GGA-PBEsol run on HfTi2Ga4 (space group Immm) finished: volume = 16 Å³/atom
GGA-PBEsol run on strontium pyroniobate (space group C2/m) finished: volume = 18 Å³/atom; vs experimental value: Sr2Nb2O7 (Cmc21): volume 13.58 Å³/atom (diffraction)